- CO2 [R-3m], at 1.5 GPa: MACE-MPA-0+D3(BJ) (machine-learned potential) lowest q = 0 optical phonon frequency ν_opt (minus sign if imaginary) 152.9 cm-1
- BeSe₂Zn [Pmc2₁]: DFT-PBEsol direction-averaged optical dielectric constant 6.668, mean long-wavelength refractive index 2.582
- MnNb2O6 [C2/m]: PBEsol+DMFT largest paramagnetic-state d-shell local moment at long times 4.832 μB, instantaneous d-shell moment (maximum over sites) 4.850 μB
- Li2BiIO6 [Fm-3m]: DFT-PBEsol average electron effective mass 0.28 m₀
- B2NP [P-4m2], -1.5% biaxial strain in the (110) plane: mBEEF average volume per atom 8.3 A^3/atom
- ZnSnP2 [P-4m2]: DFT-r2SCAN orientation-averaged phonon thermal conductivity at room temperature 47.68 W/(m K), lattice contribution to the thermal conductivity normal to the c axis at room temperature 49.84 W/(m K), c-axis phonon thermal conductivity κph at room temperature 43.37 W/(m K), direction-averaged lattice contribution to the thermal conductivity at room temperature with every element isotopically pure 56.72 W/(m K); vs measured: ZnSnP2 (I-42d): thermal conductivity = 4.2 W/(m K) (polycrystal, 300 K, flash thermal diffusivity)
- Al₅MgPt [P4/mmm]: r2SCAN+rVV10 average volume per atom 17.1 A^3/atom
- Cu₂GeP₄Sn [I4̄]: DFT-PBEsol E_form -0.03 eV/atom
- TaMoCN [Pmm2]: DFT-PBEsol isotropic aggregate VS 4.601 km s⁻¹, Debye temperature (elastic) 693.5 K
- PtZr₃ [Pm3̄n]: SCAN+rVV10 E_form -0.75 eV/atom
- CdGa₂O₄ [P4̄2m]: r2SCAN+D3(BJ) computed smallest direct gap 2.053 eV; vs measured: CdGa2O4 (Fd-3m): band gap = 3.5 eV (powder, diffuse reflectance)
- Ge₂NbSb₂Zr [P4mm], -3% biaxial strain parallel to (001): DFT-r2SCAN cell parameter a 3.660 Å, cell length c 8.638 Å, mass per unit volume 8.221 g/cc, average nearest-neighbor distance ⟨dNN⟩ 2.756 Å, min. Ge–1NN distance 2.588 Å, distance from germanium to the furthest atom in its first coordination sphere 2.851 Å
- CaLi₂Se₂ [P3̄m1]: r2SCAN+rVV10 average electron effective mass 0.62 m₀
- Al₄N₃P [Pmm2]: SCAN density of states within about 0.2 eV of the Fermi energy 0.056 states/eV per atom
- BeZnTe2 [P-4m2], +0.75% uniaxial strain along [001]: HSE06+BSE index of refraction n at a wavelength of 589 nm accounting for electron-hole attraction 3.161
- Bi₂O₂S [P3̄m1], -1% biaxial strain parallel to (0001): DFT-PBEsol (remark: without LO-TO splitting) maximum zone-center phonon frequency (no LO-TO splitting) 376 cm-1
- CuGaTe₄Zn₂ [I4̄2m], (100) plane strained biaxially by +1.6%, remaining dimensions unchanged: DFT-HSE06 computed VBM–CBM gap 1.53 eV
- Al₂LaZn₂ [P4/mmm], cell parameters taken from SrZn₂Al₂: DFT-PBEsol density of states within about 0.2 eV of the Fermi energy 0.289 states/eV per atom, Drude ħω_p (rms average over x, y and z) 4.297 eV, intraband plasma frequency ωp (E ∥ ab) 4.519 eV, ωp ∥ c 3.812 eV, orientation-averaged ρλ product 19.44 10⁻¹⁶ Ω m², basal-plane resistivity scaling figure of merit (ρ0λ) 17.57 10⁻¹⁶ Ω m²
- Au3SnSb2 [Fmmm]: DFT (LDA) density of states within about 0.4 eV of the Fermi energy 0.455 states/eV per atom
- As₂Ca₃P [P6̄2m]: DFT-HSE06 computed smallest direct gap 1.619 eV, shear modulus (VRH average) 33.79 GPa, Hill-averaged Young's modulus 83.29 GPa, elastic modulus C11 97.74 GPa, elastic modulus C12 35.23 GPa, elastic modulus C13 23.10 GPa
- TeSe2 [C2], -2% uniaxial strain along [010]: PET-OMat-S+D3(BJ) (machine-learned potential) (remark: doubtful: it relaxed to a cell whose proportions differ from the given one's by over 8%) average volume per atom 26.7 A^3/atom
- AgAlTe₃Zn [Cm]: r2SCAN+rVV10 (remark: doubtful) hole conductivity effective mass (directional harmonic mean) 0.629 m₀
- GeSi₃ [P3m1], -1.2% biaxial strain parallel to (0001): mBEEF strain energy per atom 5.017 meV per atom, average in-plane stress (σxx + σyy)/2 (tensile > 0) -3.204 GPa
- Pb₃Se₄Sn₂Te [R3m]: PET-OMAD-S (machine-learned potential) E_form -0.46 eV/atom